{"compound": "indium phosphide", "system": "+0.5% biaxial strain in the (001) plane", "experimental value": "unstrained InP (cubic (-43m), F-43m): band gap 1.35 eV", "method": "GW (G₀W₀@PBE)", "calculated E_g [eV]": 0.84}
{"compound": "HfWC2", "space_group": "R-3m", "method": "PET-OMat-S (machine-learned potential)", "heat of formation [eV atom⁻¹]": -0.48}
{"compound": "Ru2CoNiSi8", "space_group": "P2/m", "method": "PET-OMat-S (machine-learned potential)", "atomic volume [Å3/atom]": 14.2}
{"compound": "zinc-blende ZnSe", "space_group": "F-43m", "system": "+2.4% uniaxial strain along [110], other dimensions held", "experimental value": "unstrained ZnSe (zincblende, F-43m): electron mass 0.14 m_e (300 K)", "method": "GGA-PBE", "electron band mass [m_e]": 0.09}
{"compound": "ordered PbS0.2Se0.8", "space_group": "Immm", "system": "+3.6% uniaxial strain along [001], other dimensions held", "method": "r²SCAN", "⟨d_NN⟩ [Å]": 3.068, "shortest S nearest-neighbour distance [Å]": 3.057, "maximum first-shell S–neighbour separation r_max [Å]": 3.072}
{"compound": "Ru7Co", "space_group": "Pmmm", "method": "GGA-PBEsol", "average DOS within approximately ±0.2 eV of the Fermi level [states/eV per atom]": 1.176, "DOS spin polarization near E_F [%]": -6.87, "maximum local spin moment [μ_B]": 1.238}
{"compound": "alpha-cesium antimony chloride", "space_group": "P321", "method": "LDA", "electron band mass [m_e]": 0.86}
{"compound": "Ba2HfO4", "space_group": "I4/mmm", "system": "-3% uniaxial strain along [001]", "method": "GGA-PBEsol", "a-axis lattice constant [Å]": 4.175, "unit cell dimension c [Å]": 13.04, "mass density [g/cc]": 7.558, "⟨d_NN⟩ [Å]": 2.208, "shortest O nearest-neighbour distance [Å]": 2.060, "maximum first-shell O–neighbour separation r_max [Å]": 2.087}
{"compound": "cubic barium zirconate", "space_group": "Pm-3m", "system": "at 6 GPa", "experimental value": "BaZrO3 (cubic perovskite, Pm-3m) at ambient pressure: smallest direct gap 4.86 eV (UV-visible transmittance)", "method": "HSE06@PBE", "calculated minimum vertical band gap [eV]": 5.309}
{"compound": "cinnabar-type HgSe", "space_group": "P3221", "experimental value": "HgSe (zinc blende, F-43m): electron mass 0.03 m_e", "method": "GGA-PBEsol", "electron band mass [m_e]": 1.29}
{"compound": "In3GaTe2Se2", "space_group": "P3m1", "system": "+0.5% uniaxial strain along [1-100]", "method": "PBE+D3(BJ)", "atomic volume [Å3/atom]": 30.9}
{"compound": "Bi2FeScO6", "space_group": "P4/mmm", "method": "GGA-PBEsol", "net magnetic moment μ [μ_B/atom]": 0.25}
{"compound": "ordered Zn0.875Hg0.125S", "space_group": "P3m1", "method": "GGA-PBE", "electron band mass [m_e]": 0.16}
{"compound": "AuGaOS", "space_group": "P3m1", "system": "on the lattice of AgGaOS", "method": "GGA-PBEsol", "remark": "doubtful", "mean carrier speed at the Fermi energy [10⁵ m/s]": 2.432}
{"compound": "Nb8CN7", "space_group": "C2/m", "method": "PET-OMAD-S (machine-learned potential)", "Hill-averaged shear modulus G_H [GPa]": 169.5, "Young's modulus (Voigt–Reuss–Hill average) [GPa]": 426.9, "VRH Poisson's ratio": 0.260, "polycrystalline longitudinal sound velocity [km s⁻¹]": 7.863, "transverse elastic wave velocity in the polycrystal [km s⁻¹]": 4.481, "θ_D from elastic constants [K]": 677.3}
{"compound": "CuPt-ordered In0.5Ga0.5P", "system": "-0.75% biaxial strain in the (0001) plane", "method": "GFN1-xTB (tight binding)", "wavenumber of the lowest-lying optical phonon at the Brillouin zone centre (negative if imaginary) [cm⁻¹]": 53.01}